PBE run on IrAl2 (space group P4/mmm), +2% biaxial strain in the (001) plane finished: average volume per atom = 17.8 A^3/atom
PBE run on wurtzite SiC, under biaxial strain of +0.75% in the (0001) plane finished: average volume per atom = 10.6 A^3/atom; vs measured: unstrained SiC (P63mc): volume 10.34 Å³/atom (diffraction)